{"formula": "Cu2BaGeSeS3", "sg": "#1", "xc": "r2SCAN shifted to the HSE06 gap", "RI (long-wavelength limit)": 2.43, "clamped-ion dielectric permittivity ε(∞)": 5.91, "optical constant n at 589 nm": 2.61, "birefringence in the long-wavelength limit": 0.121, "birefringence at 589 nm": 0.172, "energy at which direct absorption first reaches 1 per micrometre [eV]": 2.49}
{"formula": "SrAg2GeSe2S2", "sg": "C2", "xc": "r2SCAN shifted to the HSE06 gap", "RI (long-wavelength limit)": 2.54, "clamped-ion dielectric permittivity ε(∞)": 6.43, "optical constant n at 589 nm": 2.75, "birefringence in the long-wavelength limit": 0.203, "birefringence at 589 nm": 0.288, "energy at which direct absorption first reaches 1 per micrometre [eV]": 2.44}
{"formula": "CdS", "sg": "#186", "xc": "r2SCAN+rVV10 shifted to the HSE06 gap", "RI (long-wavelength limit)": 2.29, "clamped-ion dielectric permittivity ε(∞)": 5.24, "optical constant n at 589 nm": 2.50, "birefringence in the long-wavelength limit": 0.003, "birefringence at 589 nm": 0.002, "energy at which direct absorption first reaches 1 per micrometre [eV]": 2.21, "experimental value": "CdS (hexagonal, P63mc): size of the birefringence 0.023 (at 589 nm); CdS (wurtzite, P63mc): refractive index 2.529, electronic permittivity 5.31"}
{"formula": "C10H14B2Cl4N2O4Pt", "sg": "P-1", "xc": "r2SCAN+rVV10 shifted to the HSE06 gap", "RI (long-wavelength limit)": 1.78, "clamped-ion dielectric permittivity ε(∞)": 3.18, "optical constant n at 589 nm": 1.82, "birefringence in the long-wavelength limit": 0.211, "birefringence at 589 nm": 0.228, "Abbe's number": 27}
{"formula": "YbI2", "sg": "#164", "xc": "r2SCAN+rVV10 shifted to the HSE06 gap", "RI (long-wavelength limit)": 1.98, "clamped-ion dielectric permittivity ε(∞)": 3.94, "optical constant n at 589 nm": 2.07, "birefringence in the long-wavelength limit": 0.099, "birefringence at 589 nm": 0.148, "Abbe's number": 13}
{"formula": "Bi3KO4Cl2", "sg": "#38", "xc": "r2SCAN shifted to the HSE06 gap with spin–orbit coupling", "RI (long-wavelength limit)": 2.16, "clamped-ion dielectric permittivity ε(∞)": 4.65, "optical constant n at 589 nm": 2.25, "birefringence in the long-wavelength limit": 0.174, "birefringence at 589 nm": 0.202, "Abbe's number": 17}
{"formula": "UNaRbCl6", "sg": "#163", "xc": "r2SCAN+U shifted to the HSE06 gap", "RI (long-wavelength limit)": 1.60, "clamped-ion dielectric permittivity ε(∞)": 2.57, "optical constant n at 589 nm": 1.63, "birefringence in the long-wavelength limit": 0.008, "birefringence at 589 nm": 0.010, "Abbe's number": 36}
{"formula": "CeFrCl5", "sg": "#71", "xc": "r2SCAN+U shifted to the HSE06 gap", "RI (long-wavelength limit)": 1.79, "clamped-ion dielectric permittivity ε(∞)": 3.20, "optical constant n at 589 nm": 1.87, "birefringence in the long-wavelength limit": 0.136, "birefringence at 589 nm": 0.172, "Abbe's number": 11}
{"formula": "TlRbSe3", "sg": "#36", "xc": "r2SCAN+rVV10 shifted to the HSE06 gap", "RI (long-wavelength limit)": 2.76, "clamped-ion dielectric permittivity ε(∞)": 7.61, "optical constant n at 589 nm": 3.14, "birefringence in the long-wavelength limit": 0.644, "birefringence at 589 nm": 0.808, "energy at which direct absorption first reaches 1 per micrometre [eV]": 1.38}
{"formula": "AlSiAsS", "sg": "P3m1", "xc": "r2SCAN+rVV10 shifted to the HSE06 gap", "RI (long-wavelength limit)": 2.72, "clamped-ion dielectric permittivity ε(∞)": 7.40, "optical constant n at 589 nm": 2.97, "birefringence in the long-wavelength limit": 0.264, "birefringence at 589 nm": 0.318, "energy at which direct absorption first reaches 1 per micrometre [eV]": 2.71}
{"formula": "Ga7Li2", "sg": "#8", "xc": "r2SCAN shifted to the HSE06 gap", "RI (long-wavelength limit)": 4.90, "clamped-ion dielectric permittivity ε(∞)": 24.0, "optical constant n at 589 nm": 5.84, "birefringence in the long-wavelength limit": 0.223, "birefringence at 589 nm": 0.394, "energy at which direct absorption first reaches 1 per micrometre [eV]": 0.92}
{"formula": "AlBi2S4Br", "sg": "#12", "xc": "r2SCAN shifted to the HSE06 gap with spin–orbit coupling", "RI (long-wavelength limit)": 2.98, "clamped-ion dielectric permittivity ε(∞)": 8.88, "optical constant n at 589 nm": 3.51, "birefringence in the long-wavelength limit": 0.273, "birefringence at 589 nm": 0.406, "energy at which direct absorption first reaches 1 per micrometre [eV]": 2.16}
{"formula": "CuRb2Cl2F4", "sg": "#139", "xc": "r2SCAN shifted to the HSE06 gap", "RI (long-wavelength limit)": 1.82, "clamped-ion dielectric permittivity ε(∞)": 3.32, "optical constant n at 589 nm": 1.92, "birefringence in the long-wavelength limit": 0.669, "birefringence at 589 nm": 0.859, "energy at which direct absorption first reaches 1 per micrometre [eV]": 3.61}
{"formula": "TaPuBa2O6", "sg": "#225", "xc": "r2SCAN shifted to the HSE06 gap", "RI (long-wavelength limit)": 2.21, "clamped-ion dielectric permittivity ε(∞)": 4.90, "optical constant n at 589 nm": 2.92, "energy at which direct absorption first reaches 1 per micrometre [eV]": 2.01, "calculated blueshift of the absorption onset from the bandgap [eV]": 0.05, "energy at which direct absorption first reaches 10 per micrometre [eV]": 2.11}
{"formula": "CsH2ICl8", "sg": "#2", "xc": "r2SCAN+rVV10 shifted to the HSE06 gap", "RI (long-wavelength limit)": 2.08, "clamped-ion dielectric permittivity ε(∞)": 4.33, "optical constant n at 589 nm": 2.25, "birefringence in the long-wavelength limit": 0.045, "birefringence at 589 nm": 0.042, "Abbe's number": 6.8}
{"formula": "AuTlBr2", "sg": "#12", "xc": "r2SCAN+rVV10 shifted to the HSE06 gap", "RI (long-wavelength limit)": 2.27, "clamped-ion dielectric permittivity ε(∞)": 5.18, "optical constant n at 589 nm": 2.39, "birefringence in the long-wavelength limit": 0.205, "birefringence at 589 nm": 0.219, "Abbe's number": 15}
{"formula": "MgB2S4O16", "sg": "#15", "xc": "r2SCAN shifted to the HSE06 gap", "RI (long-wavelength limit)": 1.57, "clamped-ion dielectric permittivity ε(∞)": 2.47, "optical constant n at 589 nm": 1.58, "birefringence in the long-wavelength limit": 0.021, "birefringence at 589 nm": 0.022, "Abbe's number": 90}
{"formula": "Ta2K2O3F6", "sg": "#62", "xc": "r2SCAN shifted to the HSE06 gap", "RI (long-wavelength limit)": 1.64, "clamped-ion dielectric permittivity ε(∞)": 2.69, "optical constant n at 589 nm": 1.66, "birefringence in the long-wavelength limit": 0.030, "birefringence at 589 nm": 0.036, "Abbe's number": 39}
{"formula": "TiMn2F8", "sg": "#12", "xc": "r2SCAN+U shifted to the HSE06 gap", "RI (long-wavelength limit)": 1.62, "clamped-ion dielectric permittivity ε(∞)": 2.64, "optical constant n at 589 nm": 1.65, "birefringence in the long-wavelength limit": 0.046, "birefringence at 589 nm": 0.051, "Abbe's number": 30}
{"formula": "FeBiO3", "sg": "#6", "xc": "r2SCAN+U shifted to the HSE06 gap", "RI (long-wavelength limit)": 2.33, "clamped-ion dielectric permittivity ε(∞)": 5.44, "optical constant n at 589 nm": 2.44, "birefringence in the long-wavelength limit": 0.133, "birefringence at 589 nm": 0.164, "Abbe's number": 16, "experimental value": "FeBiO3 (rhombohedral perovskite, R3c): refractive index 2.6 (at 445 nm, 298 K, approximate peak value, sol-gel film on Si, trace Bi2Fe4O9, spectroscopic ellipsometry); FeBiO3 (R3c): size of the birefringence 0.34 (at 550 nm, optically negative, 297 K, retardation measured on an oblique cut)"}
{"formula": "In2YTlBr6", "sg": "#146", "xc": "r2SCAN+rVV10 shifted to the HSE06 gap", "RI (long-wavelength limit)": 2.10, "clamped-ion dielectric permittivity ε(∞)": 4.41, "optical constant n at 589 nm": 2.21, "birefringence in the long-wavelength limit": 0.046, "birefringence at 589 nm": 0.047, "Abbe's number": 14}
{"formula": "ScCl3·6H2O", "sg": "#14", "xc": "r2SCAN+rVV10 shifted to the HSE06 gap", "RI (long-wavelength limit)": 1.58, "clamped-ion dielectric permittivity ε(∞)": 2.51, "optical constant n at 589 nm": 1.60, "birefringence in the long-wavelength limit": 0.095, "birefringence at 589 nm": 0.105, "Abbe's number": 49}
{"formula": "CsRu(SO4)2", "sg": "R-3", "xc": "r2SCAN shifted to the HSE06 gap", "RI (long-wavelength limit)": 1.74, "clamped-ion dielectric permittivity ε(∞)": 3.03, "optical constant n at 589 nm": 1.78, "birefringence in the long-wavelength limit": 0.029, "birefringence at 589 nm": 0.045, "energy at which direct absorption first reaches 1 per micrometre [eV]": 2.73}
{"formula": "ZrCuNaSeS2", "sg": "#63", "xc": "r2SCAN shifted to the HSE06 gap", "RI (long-wavelength limit)": 2.84, "clamped-ion dielectric permittivity ε(∞)": 8.05, "optical constant n at 589 nm": 3.33, "birefringence in the long-wavelength limit": 0.519, "birefringence at 589 nm": 1.201, "energy at which direct absorption first reaches 1 per micrometre [eV]": 1.11}